Task: estimate the GGA-PBE result for rhombohedral LaAlO$_3$.
Answer: density 6.373 g/cm³, mean distance to the nearest neighbour 2.036 Å, lattice constant a 5.411 Å, lattice constant c 13.19 Å and mean distance from the La site to its 3 nearest neighbours 2.493 Å
Experimentally, it has a density of 6.532 g/cm³ (perovskite, from unit-cell volume) and a = 3.791 Å (perovskite, 298 K, pseudocubic).

Q: What does GGA-PBEsol give for potassium bismuth hafnium oxide (KBiHf$_2$O$_6$) (space group No. 38)?
A: The density is 8.368 g/cm³, the mean distance to the nearest neighbour is 2.126 Å, the lattice constant a is 8.220 Å, the lattice constant b is 5.748 Å, the lattice constant c is 5.889 Å and the mean distance from the Bi site to its 11 nearest neighbours is 2.794 Å.

Task: estimate the GGA-PBEsol result for lanthanum rhodium copper antimonide (La$_2$RhCuSb$_4$) (space group No. 115).
Answer: density 7.939 g/cm³, mean distance to the nearest neighbour 2.916 Å, lattice constant a 4.431 Å, lattice constant c 9.923 Å and mean distance from the Rh site to its 4 nearest neighbours 2.623 Å

Q: What does GGA-PBEsol give for rutile ZnF$_2$?
A: The density is 4.931 g/cm³, the mean distance to the nearest neighbour is 2.027 Å, the lattice constant a is 4.718 Å, the lattice constant c is 3.128 Å and the mean distance from the Zn site to its 6 nearest neighbours is 2.035 Å.
Experimentally, it has a density of 4.95 g/cm³ (tetragonal) and a = 4.703, c = 3.134 Å (diffraction).